CuC5H6O4·H2O (P21/c): calculated and measured properties

### Volume
| source | value | notes |
|---|---|---|
| r²SCAN+U+rVV10 | 8.55 Å³/atom | calculated |
| r²SCAN+rVV10 | 8.55 Å³/atom | calculated |
| expt. | 8.87 Å³/atom | 294 K, diffraction |